DFT results

NiIn2Sb3 [P-1] was studied in the learned potential PET-OMATPES, at its own relaxed structure and not DFT's, where its equilibrium volume predicted by a machine-learned interatomic potential equals 25.16 A^3/atom, its MLIP formation energy (MLIP-relaxed structures) equals -0.058 eV per atom and its energy relative to competing phases from a machine-learning potential at its own optimized geometries equals 199 meV/atom.
Ca3Al2C5 (calcium aluminum carbide) [P-1] was studied in the learned potential PET-MAD, at its own relaxed structure and not DFT's, where its equilibrium volume predicted by a machine-learned interatomic potential equals 14.00 A^3/atom, its MLIP formation energy (MLIP-relaxed structures) equals -0.255 eV per atom and its energy relative to competing phases from a machine-learning potential at its own optimized geometries equals 52 meV/atom.
CaAuAs (calcium gold arsenide) [I4_1md] was studied in the learned potential PET-MAD, at its own relaxed structure and not DFT's, where its equilibrium volume predicted by a machine-learned interatomic potential equals 23.12 A^3/atom, its MLIP formation energy (MLIP-relaxed structures) equals -0.921 eV per atom and its energy relative to competing phases from a machine-learning potential at its own optimized geometries equals 59 meV/atom.
Tl4CO4 [I-4] was studied in the learned potential PET-MAD, at its own relaxed structure and not DFT's, where its equilibrium volume predicted by a machine-learned interatomic potential equals 21.88 A^3/atom, its MLIP formation energy (MLIP-relaxed structures) equals -0.856 eV per atom and its energy relative to competing phases from a machine-learning potential at its own optimized geometries equals 190 meV/atom.
Within the learned potential PET-MAD, at its own relaxed structure and not DFT's, MgGa2GeN4 [I4/mmm] is found to have an equilibrium volume predicted by a machine-learned interatomic potential of 9.39 A^3/atom, a MLIP formation energy (MLIP-relaxed structures) of -0.285 eV per atom and an energy relative to competing phases from a machine-learning potential at its own optimized geometries of 408 meV/atom.
Y2Ti3B2 [C2/c] was studied in the learned potential PET-MAD, at its own relaxed structure and not DFT's, where its equilibrium volume predicted by a machine-learned interatomic potential equals 17.09 A^3/atom, its MLIP formation energy (MLIP-relaxed structures) equals -0.166 eV per atom and its energy relative to competing phases from a machine-learning potential at its own optimized geometries equals 362 meV/atom.
Within the learned potential PET-MAD, at its own relaxed structure and not DFT's, Sr2Ga2Te5 [Pbca] is found to have an equilibrium volume predicted by a machine-learned interatomic potential of 33.30 A^3/atom, a MLIP formation energy (MLIP-relaxed structures) of -1.140 eV per atom and an energy relative to competing phases from a machine-learning potential at its own optimized geometries of 28 meV/atom.
Within the learned potential PET-MAD, at its own relaxed structure and not DFT's, CuSnP (copper tin phosphide) [I-4] is found to have an equilibrium volume predicted by a machine-learned interatomic potential of 20.06 A^3/atom, a MLIP formation energy (MLIP-relaxed structures) of 0.149 eV per atom and an energy relative to competing phases from a machine-learning potential at its own optimized geometries of 240 meV/atom.
intermetallic IrZn5 [R32] was studied in the learned potential PET-MAD, at its own relaxed structure and not DFT's, where its equilibrium volume predicted by a machine-learned interatomic potential equals 13.76 A^3/atom, its MLIP formation energy (MLIP-relaxed structures) equals -0.232 eV per atom and its energy relative to competing phases from a machine-learning potential at its own optimized geometries equals 23 meV/atom.
Experiment gives MoAs2 (C2) a volume of 16.77 Å³/atom (diffraction). Within the learned potential PET-MAD, at its own relaxed structure and not DFT's, MoAs2 (molybdenum arsenide) [Cmc2_1] is found to have an equilibrium volume predicted by a machine-learned interatomic potential of 17.35 A^3/atom, a MLIP formation energy (MLIP-relaxed structures) of -0.260 eV per atom and an energy relative to competing phases from a machine-learning potential at its own optimized geometries of 38 meV/atom.
LaHfSbO5 [P3m1] was studied in the learned potential PET-MAD, at its own relaxed structure and not DFT's, where its equilibrium volume predicted by a machine-learned interatomic potential equals 15.28 A^3/atom, its MLIP formation energy (MLIP-relaxed structures) equals -2.995 eV per atom and its energy relative to competing phases from a machine-learning potential at its own optimized geometries equals 101 meV/atom.
Mg4TaN4 (magnesium tantalum nitride) [I-4] was studied in the learned potential PET-MAD, at its own relaxed structure and not DFT's, where its equilibrium volume predicted by a machine-learned interatomic potential equals 14.94 A^3/atom, its MLIP formation energy (MLIP-relaxed structures) equals -0.953 eV per atom and its energy relative to competing phases from a machine-learning potential at its own optimized geometries equals 196 meV/atom.